Au<sub>4</sub>Ag<sub>3</sub> [Immm], (001) surface plane, 10.0 Å thick by DFT (PBEsol) => N(E) within ~0.2 eV of E<sub>F</sub> 0.266 states/eV per atom
Nb<sub>4</sub>VN<sub>5</sub> [P-6m2], neutral vanadium monovacancy, 40-atom host supercell by r2SCAN+rVV10 => N(E) within ~0.4 eV of E<sub>F</sub> 0.259 states/eV per atom, DOS spin polarization near E<sub>F</sub> 29.89 %, total magnetic moment per cell 1.744 μ_B, maximum spin magnetic moment on a single atom 0.580 μ_B
Be<sub>2</sub>HgZn<sub>3</sub>S<sub>6</sub> [C2], (100) surface plane, 16.7 Å thick by hybrid DFT (HSE06) => calculated direct band gap 3.209 eV
Ni<sub>3</sub>AgAl<sub>4</sub> [P4/mmm] by v2-sregTM => N(E) within ~0.2 eV of E<sub>F</sub> 0.331 states/eV per atom
Hf<sub>2</sub>Zr<sub>2</sub>Al<sub>2</sub>C<sub>5</sub> [Cm], Si atom occupying an Al lattice site (4-fold site), substitution level 1/6 by hybrid DFT (HSE06) => N(E) within ~0.4 eV of E<sub>F</sub> 0.205 states/eV per atom
TiSi<sub>2</sub> [P3<sub>2</sub>12], Pd atom occupying a Si lattice site, substitution level 1/18 by HSE12+SOC => N(E) within ~0.4 eV of E<sub>F</sub> 0.332 states/eV per atom
Y2Pd3RhGe4 [P-4m2], neutral Pd-on-Ge antisite (site 2 of 3), 40-atom cell by hybrid DFT (HSE06) => N(E) within ~0.4 eV of E<sub>F</sub> 0.389 states/eV per atom
orthorhombic CaTiO3 [Pnma] by MACE-MPA-0+D3(BJ) (machine-learned potential) => volume per atom 11.2 A^3/atom [experiment: volume 11.17 Å³/atom (diffraction)]